DFT results

r2SCAN meta-GGA gives the (10-10) surface of Zr6CoSb2 (P-62m) (no spin) a workfunction of 3.90 eV. DFT-LDA gives Ca₃YNi₈ (R3m) a G of 48 GPa and a tensile modulus of 128 GPa. G0W0@r2SCAN (with r2SCAN's spin-orbit coupling added) predicts that BaIn₂Te₄ (Cccm) has a calculated direct bandgap E_g,dir (G0W0 with SOC) of 2.12 eV and a calculated energy difference between the lowest direct and fundamental quasiparticle gaps (G₀W₀ including spin–orbit coupling) of 0.35 eV. r2SCAN (on a learned potential's structures, which DFT didn't relax again where its forces were small, with any size correction from that potential's own relaxations) gives SrCa₂O₃ (P3̄m1) an interstitial Cu migration barrier along the lowest-energy path of 0.192 eV. r2SCAN meta-GGA gives WNi₄ (I4/m) a crystallographic density D_x of 12.24 g cm⁻³, an energy above the convex hull of competing phases of -7 meV atom⁻¹, a crystal binding energy relative to isolated atoms of 5.38 eV atom⁻¹ and a total density of states (TDOS) at E_F of 0.87 per eV per atom. DFT (PBEsol) predicts that the NaSrFeF₆ (012) surface (P2₁2₁2₁) has an E_surf of 0.44 J/m^2. HSE06 hybrid DFT gives orthorhombic LiInSe₂ a calculated electronic band gap of 2.63 eV. Measurements on it find a band gap of 2.86 eV (orthorhombic, direct). r2SCAN meta-GGA gives the (101) surface of HfMnAs (Pnma) an E_surf of 1.81 J/m^2. r2SCAN meta-GGA predicts that TiVB₄ (P6/mmm) has an incompressibility of 277 GPa. r2SCAN+rVV10 predicts that YAl7Si16O40(O2)4 (P1) has a G of 34 GPa and a tensile modulus of 87 GPa. r2SCAN meta-GGA predicts that CaGa₄O₇ (C2/c) has a high-frequency dielectric constant of 3.15, a frequency of the softest optical mode at the Brillouin-zone center of 84 1/cm and a frequency of the highest optical mode at the Γ point (LO–TO splitting included) of 834 1/cm. r2SCAN meta-GGA predicts that Au₄Al (P2₁3) (spin polarization neglected) has a calculated electronic band gap of 0.00 eV. Experimentally, Au4Al (P213) has a band gap of 0 eV (a metal, no gap). r2SCAN+rVV10 gives HfTeSe (P3m1) a crystallographic density D_x of 7.60 g cm⁻³, an energy above the convex hull of competing phases of 8 meV atom⁻¹, a crystal binding energy relative to isolated atoms of 5.22 eV atom⁻¹ and a total density of states (TDOS) at E_F of 0.03 per eV per atom. r2SCAN+rVV10 predicts that AuVP₂Se₆ (P1) (remark: the magnetic order is undecided) has a net spin moment of 0.20 μB/atom. r2SCAN meta-GGA gives the ordered MgSe₀.₅S₀.₅ (113) surface (P4̄m2) an E_surf of 0.76 J/m^2. r2SCAN+rVV10 gives SrSi₂ (Pnma) (elements: metals) (remark: another defect is cheaper) a lowest energy change on exchanging the positions of two dissimilar atoms of 2.82 eV. r2SCAN meta-GGA predicts that Ca₂Zr₇O₁₆ (R3̄) has a net spin moment of 0.00 μB/atom. r2SCAN meta-GGA predicts that the CuGa₃As₂Te₂ (001) surface (P4̄m2) (remark: may be polar) has an E_surf of 0.98 J/m^2. r2SCAN meta-GGA gives normal spinel Mg₂TiO₄ (spin polarization neglected) an incompressibility of 167 GPa. When Mg2TiO4 (cubic inverse spinel, Fd-3m) is measured, the bulk modulus is 152 GPa (ultrasonic measurements). r2SCAN meta-GGA predicts that SrTi₂O₅ (Cmcm) has a heat of formation of -3.36 eV atom⁻¹. r2SCANh gives Ag₂₄Sb₇PS₃₂ (Cm) a heat of formation of -0.22 eV atom⁻¹. r2SCAN meta-GGA predicts that LaCuZnP₂ (P3m1) has an incompressibility of 90 GPa. r2SCAN meta-GGA gives the Li₃AgZn (301) surface (P2₁/m) a workfunction of 3.19 eV. r2SCAN meta-GGA gives Nb₄W₅ (I4/mmm) a crystallographic density D_x of 14.28 g cm⁻³, an energy above the convex hull of competing phases of 19 meV atom⁻¹, a crystal binding energy relative to isolated atoms of 7.33 eV atom⁻¹ and a total density of states (TDOS) at E_F of 0.52 per eV per atom. HSE06 hybrid DFT gives chalcostibite CuSbS₂ a calculated E_g^dir of 1.69 eV, a calculated E_g^SOC of 1.63 eV, a crystallographic density D_x of 4.92 g cm⁻³ and an energy above the convex hull of competing phases of -20 meV atom⁻¹. Experimentally, it has a smallest direct gap of 1.45 eV (powder, diffuse reflectance), an optical gap of 1.4 eV (taken as an indirect edge, at an unstated temperature, by diffuse reflectance, on a powder) and a density of 4.95 g/cm³ (chalcostibite). optB86b-vdW predicts that CdSb4Te7 (P-3m1) has a heat of formation of -0.15 eV atom⁻¹. r2SCAN meta-GGA gives Pd₄ZnIn₃ (P4/mmm) a G of 34 GPa and a tensile modulus of 95 GPa. r2SCAN meta-GGA gives the Pd₂CdIn₂ (011̄1) surface (P3̄m1) a r2SCAN-calculated energy of nondissociative adsorption of H₂S of -0.26 eV. HSE06 hybrid DFT predicts that Na₂HgSiTe₄ (I4̄) has a calculated E_g^dir of 2.16 eV and a calculated E_g^SOC of 1.97 eV. HSEsol predicts that MgMnTe2 (P-3m1) has a net spin moment of 0.00 μB/atom. r2SCAN meta-GGA predicts that the Hf₂ZnAl₃ (011̄5) surface (R3̄m) has an E_surf of 2.03 J/m^2. the RPA on formation and cohesion (on r2SCAN's orbitals) predicts that FeCo₆ (C2/m) has a cohesive energy in the random-phase approximation of 4.23 eV atom⁻¹.